First-principles data

Compound & Space group & System & Functional & Remark & Volume [Å³ per atom] & experimental value \\
\hline
HfTaIn$_{4}$ & P4/mmm, no. 123 & +2% biaxial strain in the (001) plane & MACE-MPA-0 (machine-learned potential) & - & 23.1 & - \\
Zn$_{4}$S$_{3}$Se & P$\bar{4}$m2, no. 115 & - & PBEsol & - & 20.0 & - \\
Ta$_{2}$VN$_{3}$ & P$\bar{6}$2c, no. 190 & - & r²SCAN & - & 10.7 & - \\
La$_{4}$S$_{2}$TeSeH$_{4}$ & C2/m, no. 12 & -1.5% biaxial strain in the (010) plane & r²SCAN & - & 19.3 & - \\
RbKCa$_{2}$P$_{2}$ & P4mm, no. 99 & - & r²SCAN & - & 32.2 & - \\
La2Te2S & R-3m & - & vdW-DF2 & - & 39.1 & - \\
KRhTe2 & P-3m1 & - & AM05 & - & 28.0 & - \\
Cd$_{4}$Zn$_{3}$S$_{5}$Te$_{2}$ & R3m, no. 160 & at 4.5 GPa & r²SCAN+D3(BJ) & - & 23.2 & - \\
CsNaLiAs & R3m, no. 160 & - & B3PW91 & - & 33.3 & - \\
Cs3AgO & P63/mmc & - & r²SCAN+D4 & - & 39.8 & - \\
Ni$_{3}$In$_{2}$Sn & P6/mmm, no. 191 & - & PBEsol & - & 16.7 & - \\
SiGeO$_{4}$ & Cc, no. 9 & +0.8% biaxial strain in the (001) plane & rigid-ion Morse (force field) & doubtful & 19.0 & - \\
Ti$_{3}$WAl$_{4}$ & C2/m, no. 12 & - & EAM (force field) & - & 17.4 & - \\
InAl2As3 & Imm2 & at 2 GPa & r²SCAN & - & 23.9 & - \\
Hf2ZrN & Cmmm & - & MACE-MPA-0 (machine-learned potential) & - & 17.7 & - \\
CdZnSeTe & P3m1 & - & Stillinger-Weber (force field) & - & 27.9 & - \\
YCuP2 & I-4m2 & - & r²SCAN+rVV10 & - & 17.4 & YCuP2 (Cmme): volume = 17.13 Å³/atom (diffraction) \\
HfTe & P$\bar{6}$m2, no. 187 & at 8 GPa & LDA & - & 20.9 & - \\
Na$_{2}$HgSiSe$_{4}$ & I$\bar{4}$2m, no. 121 & - & r²SCAN & - & 28.2 & - \\
AgAl & Pnma, no. 62 & - & LDA & - & 16.4 & AgAl (R-3m): volume = 17.18 Å³/atom (diffraction) \\
Tl$_{2}$MgSiS$_{4}$ & I$\bar{4}$2m, no. 121 & - & r²SCAN & - & 24.2 & - \\
YVS4 & P-1 & at 1 GPa & HSE06+D3 & - & 23.7 & - \\
NbTiSSe$_{3}$ & P3m1, no. 156 & - & LDA & - & 19.9 & - \\
SnGeSi$_{4}$ & P3m1, no. 156 & +1.6% uniaxial strain along [0001] & r²SCAN & - & 23.0 & - \\
MoIr$_{5}$ & Cmmm, no. 65 & - & HSE06 & - & 14.2 & - \\
YSO & Cmce, no. 64 & - & r²SCAN & - & 16.6 & - \\
Sn2Ge2S3Se & Cm & - & PBEsol & - & 22.3 & - \\
InAlP$_{2}$ & Pmn2$_{1}$, no. 31 & - & r²SCAN & - & 23.0 & - \\
Y$_{2}$S$_{2}$Se & Immm, no. 71 & - & r²SCAN & - & 27.7 & - \\
Sc$_{2}$IrCo & Fm$\bar{3}$m, no. 225 & - & PBEsol & - & 15.5 & - \\
In2GaPBi2 & P3m1 & - & PET-OMat-S (machine-learned potential) & - & 33.3 & - \\
aluminium oxide (Al$_{2}$O$_{3}$) & R$\bar{3}$, no. 148 & - & PBEsol & - & 9.0 & Al2O3 (R-3c): volume = 8.47 Å³/atom (diffraction) \\